Simulation summary

[r2SCAN] rock salt YN [Fm-3m, No. 225]: cell volume per atom = 15 Å³ per atom; vs experimental value: volume 14.50 Å³/atom (diffraction)
[r2SCAN] hexagonal Mg2Ni: cell volume per atom = 17 Å³ per atom; vs experimental value: volume 17.25 Å³/atom (diffraction)